First-principles data

Crystal; Space group; Case; Theory; Result; experiment
AuPt2Hf2; P4/mbm; -; GGA-PBE; net magnetization 0.00 μ_B/atom; -
SnNaAs; P63mc; -; HSEsol; net magnetization 0.00 μ_B/atom; -
BiAu6NaCs2; Fm-3m; -; r²SCAN; "calculated density 8.38 g/cm3; crystal binding energy relative to isolated atoms 2.44 eV per atom; density of states at the Fermi level 0.15 per eV per atom"; -
CdMg5S6; P31m; -; r2SCANh; net magnetization 0.00 μ_B/atom; -
zinc-blende BP; -; -; DD-r2SCANH; calculated E_gap 2.00 eV; band gap = 2.0 eV (300 K)
TaHfB4; Immm; -; r²SCAN; average volume per atom 9.5 A^3/atom; -
Ni3Ti; P63/mmc; spin-restricted; r²SCAN; calculated E_gap 0.00 eV; -
MoBr3; C2/m; -; HSE; calculated E_gap 2.75 eV; -
LaMnNi4; P6/mmm; -; GGA-PBE; net magnetization 0.00 μ_B/atom; -
CaSnN2; R-3m; -; r²SCAN; high-frequency dielectric constant ε_∞ (r2SCAN) 6.64; -
ordered HgSe0.25S0.75; Pm; compare: mixture; GGA-PBEsol; E_g (PBEsol) 1.01 eV; -
FeAl; Pm-3m; -; GGA-PBE; net magnetization 0.35 μ_B/atom; -